DFT results

Calculations on MoIn$_2$O$_6$ (No. 136) with hybrid DFT (HSE06) yield a volume per atom of 12.2 Å³/atom.
With DFT (r2SCAN), we obtain for RbLaS4 (No. 125) a lattice contribution to the thermal conductivity along a at 300 K (Boltzmann transport, r2SCAN functional) of 2.55 W m-1 K-1, a b-axis κ$_l$ at T = 300 K obtained by solving the BTE with the r²SCAN functional of 2.55 W m-1 K-1, a phonon thermal conductivity along the c axis at 300 K from r2SCAN Boltzmann transport calculations of 1.21 W m-1 K-1, a Λ at κ$_{cum}$/κ$_L$ = 0.5 (r2SCAN phonon BTE, 300 K) of 19.9 nm, a direction-averaged phonon thermal conductivity of the isotopically pure crystal at 300 K from the Boltzmann transport equation with r2SCAN of 2.11 W m-1 K-1 and a 4ph scattering rate Γ$_{4ph}$ normalised by the total rate for heat-carrying modes at 300 K (BTE with r2SCAN force constants) of 8.9 %.
With r²SCAN, from the optical spectrum, we obtain for Hf$_2$CoN$_2$ (No. 139) a Drude plasma frequency of 4.10 eV.
With DFT (r2SCAN), we obtain for UB$_{12}$ (No. 225) a volume per atom of 8.0 Å³/atom. Experiment gives it a volume of 8.01 Å³/atom (diffraction).